DFT results

Compound	Symmetry	System	Method	Result	expt.
rhombohedral Sc2BiFeO6	R3, rhombohedral	+4.5% biaxial (11-20) strain at constant perpendicular cell length	LDA	largest spin moment on one atom 4.054 μB	-
MnHg2S3	I-4m2	+1.5% biaxial strain in the (100) plane, other dimensions held	PBEsol	largest spin moment on one atom 3.859 μB; energy relative to the unstrained cell 4.270 meV/atom; mean in-plane stress, positive in tension 1.903 GPa	-
orthorhombic ordered Na0.5Li0.5FeF3	Amm2, orthorhombic	in the ferromagnetic phase	vdW-DF-cx	largest spin moment on one atom 3.657 μB	-
monoclinic Na2MnO3	C2/m, monoclinic	-	PBE+U	largest spin moment on one atom 3.240 μB	-
tetragonal CuMnSb	I-4m2, tetragonal	-	PBE	largest spin moment on one atom 3.914 μB	CuMnSb (cubic half-Heusler, F-43m): ordered moment = 3.95 μB (for Mn)
monoclinic ordered Mg0.5Zn0.5CoF5	C2, monoclinic	-	WC	largest spin moment on one atom 2.953 μB	-
trigonal Ba3NiNb2O9	P-3m1, trigonal	-	PBE+U	largest spin moment on one atom 1.800 μB	ordered moment = 1.81 μB (for Ni, 2 K, neutron powder diffraction)
SrNi5As3	Cmcm	-	PBE	largest spin moment on one atom 0.000 μB	-